| Crystal | Space group | System | Method | Remark | Result | measured |
|---|---|---|---|---|---|---|
| calcite-type manganese(II) carbonate | - | spins ferromagnetic | PBE+U | - | maximum site-projected spin moment 4.658 Bohr magnetons | MnCO3 (calcite, R-3c): ordered moment = 5 μB (for Mn) |
| Sr₂SnTiO₆ | Pmm2 | - | PW91 | - | formation energy per atom -2.8 eV per atom | - |
| tantalum(V) oxide | Pmmn | -1.5% uniaxial strain along [001], other dimensions held | SevenNet-0 (machine-learned potential) | - | E_strain 5.790 meV/atom; longitudinal stress in uniaxial tension (+) or compression (−) -9.730 GPa | - |
| B1 chromium mononitride | - | - | GGA-PBEsol | not the ground state | bulk elastic modulus 211 GPa | bulk modulus = 257 GPa (powder, 300 K, synchrotron X-ray diffraction in a large-volume press) |
| ordered W₀.₅Mo₀.₅N | Pmm2 | -1% biaxial strain in the (010) plane | GGA-PBE | - | near-Fermi-level density of states (DOS, window half-width ≈ 0.2 eV) 0.524 states/eV per atom; mean carrier speed at the Fermi energy 5.431 10⁵ m/s; E_strain 4.510 meV/atom; average in-plane stress (σ_xx + σ_yy)/2 (tensile > 0) -6.932 GPa | - |
| Ag2HOI | Pnma | - | GGA-PBEsol | - | average volume per atom 20 Å3/atom | - |
| RbCuTiN₂ | P4̄m2 | +1.6% biaxial strain in the (110) plane | r²SCAN | - | calculated direct band gap 1.351 eV | - |
| NbSeTe | P6̄m2 | P-6m2 order with 35% unlike pairs | PBE+D3(BJ) | - | average volume per atom 23 Å3/atom | - |
| HfWO₅ | I4mm | - | r²SCAN | - | length of lattice vector a 5.288 Å; lattice parameter c 9.597 Å; mass density 5.473 g/cm^3; average nearest-neighbor distance ⟨d_NN⟩ 1.867 Å | - |
| LaHfCoAu | Amm2 | - | GGA-PBEsol | - | formation energy per atom -0.3 eV per atom | - |
| ordered Ga₀.₅AlIn₀.₅O₃ | Cm | - | GGA-PBE | - | average volume per atom 11 Å3/atom | - |
| TiNbC₂ | P4/mmm | at 4.5 GPa | revPBE | - | average volume per atom 11 Å3/atom | - |
| CuInSn | P3m1 | - | SevenNet-l3i5 (machine-learned potential) | - | lowest optical phonon frequency at Γ (imaginary shown as negative) 51.86 1/cm | - |
| ThCr2Si2-type BaRu₂As₂ | I4/mmm | - | GGA-PBE | - | near-Fermi-level density of states (DOS, window half-width ≈ 0.2 eV) 0.372 states/eV per atom | - |
| Mg2TiO4 | P4122 | - | LDA | doubtful | harmonic mean of the directional hole effective masses 1.512 m_0 | - |
| CuAu-ordered silver indium diselenide | P4̄m2 | +1.5% biaxial strain in the (110) plane | GGA-PBEsol | - | relative change in the (110) interplanar spacing -2.350 % | - |
| trigonal dititanium carbide | R3̄m | - | GGA-PBEsol | - | length of lattice vector a 3.054 Å; lattice parameter c 14.30 Å; mass density 4.646 g/cm^3; average nearest-neighbor distance ⟨d_NN⟩ 2.098 Å; shortest bond length from Ti to its first coordination sphere 2.098 Å; longest Ti bond length in the first coordination shell 2.098 Å | - |
| Sc₄Al₃N₇ | R3̄m | -4.5% biaxial strain in the (0001) plane, other dimensions held | LDA | - | calculated band-gap energy 0.2 eV | - |
| ordered SrGa₁.₅Al₂.₅ | P2 | -3.6% uniaxial strain along [001] | GGA-PBEsol | - | average volume per atom 21 Å3/atom | - |
| AuVO₂ | R3̄m | no spin | PBE+D3(BJ) | - | near-Fermi-level density of states (DOS, window half-width ≈ 0.4 eV) 0.689 states/eV per atom; total energy referenced to the ferromagnetically initialised calculation 75.34 meV per V atom | - |
| Sc2In3GaN6 | P4mm | -2.4% uniaxial strain along [001] | GGA-PBE | - | mean transverse strain ε_trans 0.809 % | - |
| wurtzite SnC | P63mc | - | HSE06@PBE | - | calculated band-gap energy 1.5 eV | - |
| chalcopyrite magnesium silicon nitride | I4̄2d | -0.8% uniaxial strain along [001] | GGA-PBE | - | length of lattice vector a 4.642 Å; lattice parameter c 8.017 Å; mass density 3.091 g/cm^3; average nearest-neighbor distance ⟨d_NN⟩ 1.850 Å; shortest bond length from N to its first coordination sphere 1.763 Å; longest N bond length in the first coordination shell 1.763 Å | unstrained MgSiN2 (Pna21): density = 3.12 g/cm³ (X-ray density, X-ray powder diffraction) |
| ordered Hg₀.₅Zn₀.₅S | R3m | - | GGA-PBEsol | - | mass density 6.170 g/cm^3; average nearest-neighbor distance ⟨d_NN⟩ 2.376 Å; length of lattice vector a 3.956 Å; average distance from the Hg site to its 4 nearest neighbors 2.515 Å | - |
| ordered CsTlBr₁.₅Cl₁.₅ | Fmm2 | -1.6% uniaxial strain along [010] | r²SCAN | - | average electron effective mass 0.27 m_0 | - |
| ordered Sc₀.₂₅In₀.₂₅Al₀.₅N | P4̄2m | - | r²SCANh | - | calculated direct band gap 3.783 eV | - |
| Li₆CS | P6̄m2 | -1.5% biaxial strain in the (0001) plane | PET-OMat-S (machine-learned potential) | - | average volume per atom 12 Å3/atom | - |
| WNiSi | Amm2 | at 6 GPa | GGA-PBEsol | - | average volume per atom 12 Å3/atom | - |
| w-BN | P63mc | - | GGA-PBEsol | doubtful: it includes the strain energy of another functional's geometry | energy per atom referenced to the P63/mmc structure -18.28 meV/atom | - |
| NaGeNO | Pca2₁ | +4.5% shear strain between [001] and [010] | HSEsol | - | calculated direct band gap 4.402 eV | - |
| LiLaCdAs₂ | Pmmm | at 5 GPa | GGA-PBEsol | - | near-Fermi-level density of states (DOS, window half-width ≈ 0.2 eV) 0.258 states/eV per atom | - |
| Cd5ZnS6 | R3 | - | HSE06@PBE | - | calculated band-gap energy 2.2 eV | - |